{"compound": "NaLuPo₂", "space_group": "R3̄m", "method": "optB88-vdW", "theoretical lowest direct bandgap [eV]": 1.450}
{"compound": "Ta₂Si", "space_group": "I4/mcm", "method": "DFT (LDA)", "theoretical band gap Eg [eV]": 0.00, "experiment": "band gap 0 eV (metallic, no gap)"}
{"compound": "Ti₃As₄", "space_group": "Pnma", "method": "r²SCAN+SOC", "volume per atom [Å³/atom]": 18.4}
{"compound": "LaRhSi", "space_group": "P4/nmm", "system": "on the lattice of CaRhSi", "method": "SevenNet-0 (machine-learned potential)", "minimum optical phonon frequency ω_min at the Γ point (imaginary modes negative) [1/cm]": 48.20}
{"compound": "SrMgAg₂", "space_group": "R3̄m", "method": "DFT-PBEsol", "minimum optical phonon frequency ω_min at the Γ point (imaginary modes negative) [1/cm]": 84.66, "phonon-limited in-plane resistivity ρab at 300 K [μΩ cm]": 6.616, "c-axis resistivity due to electron-phonon scattering at 300 K [μΩ cm]": 17.35, "λep": 0.265, "average distance an electron travels between collisions at 300 K [nm]": 16.02}
{"compound": "ordered Hg₀.₂₅Cd₀.₇₅S₀.₂₅Te₀.₇₅", "space_group": "Amm2", "method": "vdW-DF2", "E_form [eV/atom]": -0.36}
{"compound": "LaRhH₆", "space_group": "R3̄m", "method": "PET-OMAD-S (machine-learned potential)", "remark": "doubtful: it relaxed to a cell whose proportions differ from the given one's by over 8%", "Voigt–Reuss–Hill shear modulus [GPa]": 44.15, "Hill-averaged Young's modulus [GPa]": 119.5, "C11 [GPa]": 196.1, "C12 [GPa]": 105.1, "C13 [GPa]": 96.45, "C33 [GPa]": 232.3}
{"compound": "Hf₂InN", "space_group": "P6₃/mmc", "system": "+1% biaxial strain in the (11-20) plane", "method": "PET-MAD-S 1.6 (machine-learned potential)", "remark": "without LO-TO splitting", "highest phonon wavenumber at q = 0 (without LO–TO splitting) [1/cm]": 526}
{"compound": "ordered Mg₀.₅Zn₁.₅SiO₄", "space_group": "Cm", "method": "SevenNet-0+D3(BJ) (machine-learned potential)", "remark": "doubtful: the cell and its end members may not have kept one structure", "E_mix (ref. Mg₂SiO₄ and Zn₂SiO₄, both Cmc21) [meV/atom]": -0.686}
{"compound": "BaSr2W2O9", "space_group": "R3m", "method": "DFT-PBEsol", "maximum zone-centre vibrational frequency of the computational cell [1/cm]": 881.1}
{"compound": "Hf₂ZrRu₃Fe₃Si₃", "space_group": "Imm2", "method": "DFT-r2SCAN", "E_form [eV/atom]": -0.53}
{"compound": "ordered MgSn₀.₅Si₀.₅N₂", "space_group": "I4̄2m", "system": "at 10 GPa", "method": "PET-OMAD-S (machine-learned potential)", "lattice thermal conductivity (κxx + κyy + κzz)/3 at 300 K [W/mK]": 53.34, "in-plane (⊥ c) lattice thermal conductivity at 300 K [W/mK]": 57.28, "c-axis component of the lattice thermal conductivity tensor at 300 K [W/mK]": 45.46, "directionally averaged lattice thermal conductivity at 300 K without isotope scattering [W/mK]": 59.80}
{"compound": "anatase TiO₂", "method": "DFT-PBEsol", "lattice thermal conductivity (κxx + κyy + κzz)/3 at 300 K [W/mK]": 9.446, "in-plane (⊥ c) lattice thermal conductivity at 300 K [W/mK]": 11.46, "directionally averaged lattice thermal conductivity at 300 K without isotope scattering [W/mK]": 9.476, "experiment": "TiO2 (I41/amd): thermal conductivity 13.9 W/(m K) (film, 345 nm, in the basal plane, 295 K, beam-offset time-domain thermoreflectance); TiO2 (anatase, I41/amd): thermal conductivity 5.7 W/(m K) (300 nm polycrystalline sputtered film, through-thickness, electrical conductivity below 3 S/m, pulsed light heating thermoreflectance)"}
{"compound": "InO", "space_group": "I4/mmm", "system": "+1% biaxial strain in the (001) plane", "method": "PBEsol on HSE06 bands with spin–orbit coupling", "isotropically averaged electron mobility μe at 300 K [cm2/V·s]": 717.0, "average electron mobility μe parallel to the strain plane at 300 K [cm2/V·s]": 489.0, "out-of-plane component of the electron mobility μn under in-plane strain (300 K) [cm2/V·s]": 1173, "orientation-averaged mobility of holes at 300 K [cm2/V·s]": 92.94, "average μh in the strain plane at 300 K [cm2/V·s]": 10.26, "hole mobility μ⊥ at 300 K (perpendicular to the strain plane) [cm2/V·s]": 258.3}
{"compound": "calcite CaCO₃", "system": "at 4 GPa", "method": "DFT (LDA)", "volume per atom [Å³/atom]": 11.1, "experiment": "CaCO3 (R-3c) at ambient pressure: volume 12.25 Å³/atom (297 K, diffraction)"}
{"compound": "ordered PbSe₀.₅Te₀.₅", "space_group": "R3̄m", "system": "-1.5% biaxial strain in the (0001) plane", "method": "DFT-HSE06", "theoretical band gap Eg [eV]": 0.69, "experiment": "unstrained PbSe0.5Te0.5 (alloy, Fm-3m): band gap 0.3 eV (300 K, optical gap)"}
{"compound": "Rh₂Al₂Sn", "space_group": "P3̄m1", "system": "on the lattice of Rh2In2Sn", "method": "PET-OMat-S (machine-learned potential)", "minimum optical phonon frequency ω_min at the Γ point (imaginary modes negative) [1/cm]": 85.78}
{"compound": "ordered KC₂N₂I₀.₅Br₀.₅", "space_group": "C2/m", "method": "SCAN+rVV10", "conduction-band effective mass [m_0]": 1.09}
{"compound": "ZrSi₂", "space_group": "P6/mmm", "method": "DFT-r2SCAN", "volume per atom [Å³/atom]": 16.6, "experiment": "ZrSi2 (Cmcm): volume 16.71 Å³/atom (diffraction)"}
{"compound": "BaCdO₂", "space_group": "P3₁21", "method": "DFT-HSE06", "conduction-band effective mass [m_0]": 0.41}
{"compound": "ordered Hf₀.₂₅Zr₀.₇₅O₂", "space_group": "P2/m", "method": "DFT-HSE06", "theoretical band gap Eg [eV]": 5.29}
{"compound": "ZrTaNbRu₃", "space_group": "P4mm", "method": "MACE-MPA-0 (machine-learned potential)", "minimum optical phonon frequency ω_min at the Γ point (imaginary modes negative) [1/cm]": 56.00}
{"compound": "NaCuInGaTe4", "space_group": "I-4", "method": "r²SCAN+rVV10+SOC", "theoretical band gap Eg [eV]": 0.62}
{"compound": "BaSrZnAg", "space_group": "F4̄3m", "method": "PET-OMat-S (machine-learned potential)", "minimum optical phonon frequency ω_min at the Γ point (imaginary modes negative) [1/cm]": 54.11}